Computed values

When ordered Sn0.25Ge0.25Si0.5O2 (space group Pm) is calculated with DFT-PBEsol, the B0 is 246 GPa. We ran DFT-PBEsol on GaAlPN (space group Pmm2) and found that its B0 is 121 GPa. When MgGeN2 (space group P3m1) is calculated with PBEsol+D3(BJ), the B0 is 138 GPa. When ordered HgSe0.5Te0.5 (space group P-4m2) (at the lattice parameters of Cd2SeTe) is calculated with DFT-PBE, the B0 is 42 GPa. When ZnSnS2 (space group R-3m) is calculated with PET-OMat-S (machine-learned potential), the B0 is 66 GPa. When GaAlNBi (space group Pmm2) is calculated with DFT-PBE, the B0 is 66 GPa. We ran MACE-MPA-0 (machine-learned potential) on AlNb3 (space group R-3m) and found that its B0 is 176 GPa. Experiment gives AlNb3 (Pm-3n) a bulk modulus of 177 GPa (powder). We ran PET-OMAD-S (machine-learned potential) on K4PCl (space group R-3m) and found that its B0 is 10 GPa.